Simulation summary

1. MgCd2Zn2O5 (R3m): SevenNet-0+D3(BJ) (machine-learned potential) elastic stiffness constant C44 20.74 GPa, Poisson's ratio ν_H in the Hill approximation 0.391, longitudinal wave velocity of the polycrystalline aggregate 5.177 km/s, polycrystalline transverse sound velocity 2.190 km/s, Debye temperature Θ_D from the average sound velocity 307.4 K
2. K2TiH6 (P-62m): PBEsol static k value 8.5
3. CdY2Ag (P4/mmm): LDA (remark: without LO-TO splitting) top zone-centre optical mode 161 cm-1
4. Co2ZnSn (Fm-3m), (110)-plane biaxial strain: +1.6%: PBEsol wavenumber of the lowest-lying optical phonon at the Brillouin zone centre (negative if imaginary) 164.0 cm-1
5. wolframite-type ScNbO4 (P2/c), +2% strain applied along the [001] axis: r2SCAN lattice constant a 4.776 angstrom, b-axis lattice constant 5.674 angstrom, c 5.195 angstrom, mass per unit volume 4.763 g cm⁻³, mean nearest-neighbor separation 1.949 angstrom, minimum first-shell coordination distance d_min of O 1.883 angstrom
6. GePb3C3Sn (Cm): PBEsol electronic DOS in a window of about ±0.4 eV centered on the Fermi energy 0.105 states/eV per atom, highest Γ-point phonon frequency of the simulation cell 544.7 cm-1
7. LaTlSSe (R3m): evGW@r2SCAN computed band gap 3.07 eV
8. MgBe2ZnS4 (P-42m), (001)-plane biaxial strain: -1%: r2SCAN volume per atom 17.4 Å³/atom
9. Cu2SiTeS2 (Cc): HSE06 enthalpy of mixing ΔH_mix from the Imm2 end members Cu2SiS3 and Cu2SiTe3 73.47 meV atom⁻¹
10. Fe3PdC (Pm-3m): N12 volume per atom 10.7 Å³/atom
11. HRhS2 (Pmn21): HSE06+D3(BJ) volume per atom 15.0 Å³/atom
12. VCl3 (R-3c): SCAN largest atomic spin magnetic moment 1.918 μB
13. CaAl2O4 (P21/m): r2SCAN+D3(BJ) volume per atom 10.2 Å³/atom [measured: CaAl2O4 (P21/c): volume = 12.73 Å³/atom (diffraction)]
14. CaGaSi (Pmmm), using the SrGaSi cell parameters: HSE12+SOC electronic DOS in a window of about ±0.2 eV centered on the Fermi energy 0.277 states/eV per atom
15. Ga2Al4N3As3 (Pmm2): r2SCAN enthalpy of formation -0.65 eV per atom
16. In4NP2As (Cm): PBEsol volume per atom 23.1 Å³/atom
17. Sc8Zr2ZnHg (I4/mmm), +1% strain applied along the [110] axis: r2SCAN volume per atom 23.2 Å³/atom
18. HfScCu (I4mm): WC volume per atom 18.3 Å³/atom
19. NbAu2Ga (Cmmm): vdW-DF-C09 electronic DOS in a window of about ±0.4 eV centered on the Fermi energy 0.549 states/eV per atom
20. HfPb2GeO8 (Cmm2), on the lattice of HfSn2GeO8: HSE06 computed band gap 2.57 eV
21. In2Ga3P3Se3 (Pmm2): DD-r2SCANH computed min. direct gap 1.518 eV
22. SrIrZn2 (R3m): PBEsol enthalpy of formation -0.24 eV per atom
23. ordered Hf0.5Ti0.5Au (P4mm), (001)-plane biaxial strain: -2.25%: PBEsol+DMFT highest long-lived on-site d-electron moment in the paramagnetic (PM) phase 0.113 μB, largest equal-time local magnetic moment of any d shell 1.638 μB, quasiparticle mass renormalisation 1.077
24. BSe (R-3m), using the BS cell parameters: HSE06+BSE refractive index at λ = 589 nm from the Bethe–Salpeter equation 3.016